Cd3 S5 Se1 Zn3 [Pmm2, no. 25] by SevenNet-0 (machine-learned potential) => V/N 19 Å³/atom
AgTaO3 (silver tantalum oxide) [R-3c, no. 167], +1.5% [0001] uniaxial strain by revTPSS => V/N 12 Å³/atom [experiment: unstrained AgTaO3 (R3c): volume 12.10 Å³/atom (diffraction)]
Sb2 Se1 Te1 [R-3m, no. 166] by PBEsol => V/N 27 Å³/atom
intermetallic FeNi3 [Pmmm, no. 47] by PBEsol => V/N 11 Å³/atom [experiment: FeNi3 (Pm-3m): volume 11.14 Å³/atom (diffraction)]
BaB6 (barium boride) [Pm-3m, no. 221] by MACE-MPA-0 (machine-learned potential) => V/N 11 Å³/atom [experiment: volume 11.11 Å³/atom (diffraction)]
BaPbTi2O6 (barium lead titanium oxide) [P4mm, no. 99] by PW91 (remark: doubtful: it relaxed to a cell whose proportions differ from the given one's by over 8%) => V/N 13 Å³/atom
CrNbF6 (chromium niobium fluoride) [I4/mmm, no. 139], +3% (001) biaxial strain by PBE => V/N 18 Å³/atom [experiment: unstrained CrNbF6 (I4/mmm): volume 16.22 Å³/atom (293 K, diffraction)]
intermetallic Sm2Cr2Fe15 [R-3m, no. 166] by PBE => V/N 13 Å³/atom
In6P5As [C222], +1.2% biaxial strain in the (001) plane by SevenNet-0 (machine-learned potential) => V/N 27 Å³/atom
Hf2 S2 Se1 Te1 [P3m1, no. 156] by optB88-vdW => V/N 25 Å³/atom
AlN (aluminum nitride), -0.75% (0001) biaxial strain by MEAM (force field) => V/N 10 Å³/atom [experiment: unstrained AlN (P63mc): volume 10.43 Å³/atom (diffraction)]
Ta4NbC5 (tantalum niobium carbide) [I4/mmm, no. 139], pressurized to 4 GPa by PET-OMAD-S (machine-learned potential) => V/N 11 Å³/atom
intermetallic Ag3Au3Sn2 [R-3m, no. 166] by PET-OMat-S (machine-learned potential) => V/N 20 Å³/atom
SnHgSTe [Pmm2] by PET-OMAD-S (machine-learned potential) => V/N 27 Å³/atom
MnFe2CoNi8 [Pmm2], +0.8% biaxial strain in the (010) plane by MEAM (force field) => V/N 11 Å³/atom
Ge2 Sb1 Sc1 Te5 [R3m, no. 160] by rev-vdW-DF2 => V/N 30 Å³/atom
MnMoN2 (manganese molybdenum nitride) [P-6m2, no. 187], pressurized to 6 GPa by PBEsol => V/N 9 Å³/atom
LiGa [Fd-3m] by r²SCAN => V/N 15 Å³/atom [experiment: volume 14.67 Å³/atom (diffraction)]
C1 Ge1 Si1 Sn1 [R3m, no. 160] by rVV10 => V/N 18 Å³/atom
ZrNbN2 (zirconium niobium nitride) [P4/mmm, no. 123] by rev-vdW-DF2 => V/N 11 Å³/atom
FeReVO6 (iron rhenium vanadium oxide) [P4_2nm, no. 102] by PBE+U => V/N 11 Å³/atom
NaFeO2 (sodium iron oxide) [C2/m, no. 12], +1% (001) biaxial strain by CHGNet 0.3.0+D3(BJ) (machine-learned potential) (remark: doubtful) => V/N 11 Å³/atom [experiment: unstrained NaFeO2 (Pna21): volume 13.60 Å³/atom (diffraction)]
C2 Hf3 N2 Zr1 [P4mm, no. 99] by MACE-MPA-0 (machine-learned potential) => V/N 12 Å³/atom
W2GeSiO8 [P3m1] by PBEsol => V/N 22 Å³/atom